DFT results

- NaCl-type LaTe, (111)-plane biaxial strain: -3%: DFT (PBE) volume per atom 33.9 Å³/atom; vs measured: unstrained LaTe (Fm-3m): volume 33.22 Å³/atom (diffraction)
- zinc-blende SeZn: GW (G₀W₀@PBE) computed minimum direct band gap 2.334 eV; vs measured: band gap 2.7 eV (bulk)
- Cl6PbRb2 in Fm-3m, no. 225: DFT (PBEsol) B0 13 GPa
- NbRu2Ta in Fm-3m: DFT (PBEsol) (remark: doubtful: the cell is unstable against strain in DFT) elastic constant C11 150.6 GPa, elastic constant C12 322.3 GPa, elastic constant C44 80.65 GPa
- hcp Mg: PBE+D3 (remark: doubtful) near-Fermi-level density of states (DOS, window half-width ≈ 0.4 eV) 0.305 states/eV per atom
- fluorite CaF2: PBE0@PBE computed E_gap 10.30 eV; vs measured: band gap 12.1 eV
- defect chalcopyrite Al2CdS4 in I-4, no. 82: DFT (PBE) computed minimum direct band gap 2.783 eV; vs measured: optical gap 3.94 eV (assuming a direct transition, at 85 K, from optical transmittance and reflectance, on a single crystal)
- CsCl-type LaMg: DFT (PBEsol) length of lattice vector a 3.906 angstrom, density 4.547 g/cm^3, mean distance to the closest neighbouring atom 3.383 angstrom; vs measured: a = 3.965 Å (CsCl type, 298 K)